Calculated properties

Calculations on scheelite-type calcium tungstate with r²SCANh yield a volume of 12.9 Å³/atom. Experiment gives it a volume of 13.04 Å³/atom (298 K, diffraction).

Calculations on LiMg2GaS4 (space group I-42m) with r2SCAN yield a volume of 21.4 Å³/atom.

With r²SCAN+U, we obtain for cubic Li4Co3O8 (space group P4132, No. 213) a volume of 8.6 Å³/atom.

Calculations on tetragonal CeRuCuP2 (space group P4/nmm, No. 129) with r2SCAN yield a volume of 16.8 Å³/atom.

Calculations on orthorhombic CeCo2B6 (space group Immm, No. 71) with PBE yield a volume of 9.0 Å³/atom.

With r2SCAN, we obtain for cubic potassium hexachlorotellurate (space group Fm-3m, No. 225) a volume of 29.3 Å³/atom. Experimentally, it has a volume of 28.96 Å³/atom (diffraction).

With r2SCAN, we obtain for cubic Tl2HgPdF6 (space group Fm-3m, No. 225) a volume of 17.2 Å³/atom.

Calculations on BeB2O4 (space group P31) with HSE06 yield a volume of 7.1 Å³/atom.

Calculations on orthorhombic Cs4Na2TlP3 (space group Fmm2, No. 42) with r2SCAN yield a volume of 37.1 Å³/atom.

With r²SCAN+U, we obtain for monoclinic Ag3Ni2F7 (space group C2/m, No. 12) a volume of 14.0 Å³/atom.

With r2SCAN, we obtain for Tl2Sn3Te10 (space group I422) a volume of 35.2 Å³/atom.

With PBE, we obtain for IrAs2 (space group Pa-3) a volume of 18.1 Å³/atom. In the lab, IrAs2 (P21/c) shows a volume of 17.34 Å³/atom (diffraction).

With r2SCAN, we obtain for Mg3Co4Ge4 (space group I4/mmm) a volume of 15.0 Å³/atom.

Calculations on AgInSn2S6 (space group C2/m) with HSE06 yield a volume of 24.4 Å³/atom.

Calculations on Au2BeGa2 (space group P3m1) with r2SCAN yield a volume of 16.8 Å³/atom.

Calculations on VO(OH) (space group Cmc21) with PBE yield a volume of 8.8 Å³/atom.

With r²SCAN+U, we obtain for monoclinic Li2MnOF3 (space group C2/m, No. 12) a volume of 10.2 Å³/atom.

With PBE, we obtain for cubic ZrNb3Ru4 (space group Im-3m, No. 229) a volume of 16.3 Å³/atom.

With r²SCAN+rVV10, we obtain for ThIrBr (space group P4/nmm) a volume of 24.9 Å³/atom.

With r²SCAN+D4, we obtain for C2N2S (space group Cmce) a volume of 19.6 Å³/atom. As measured, C2N2S (Pbca) has a volume of 18.88 Å³/atom (diffraction).

With r2SCAN, we obtain for Sr3Al2W2O12 (space group P-4m2) a volume of 11.8 Å³/atom.

With r2SCAN, we obtain for A15 Nb3Ir a volume of 17.1 Å³/atom. Experimentally, Nb3Ir (Pm-3n) has a volume of 16.89 Å³/atom (diffraction).

With r2SCAN, we obtain for tetragonal YFe8Si4 (space group I4/mmm, No. 139) a volume of 12.8 Å³/atom.

With r²SCAN+rVV10, we obtain for rhombohedral CrTiF6 (space group R-3, No. 148) a volume of 11.9 Å³/atom.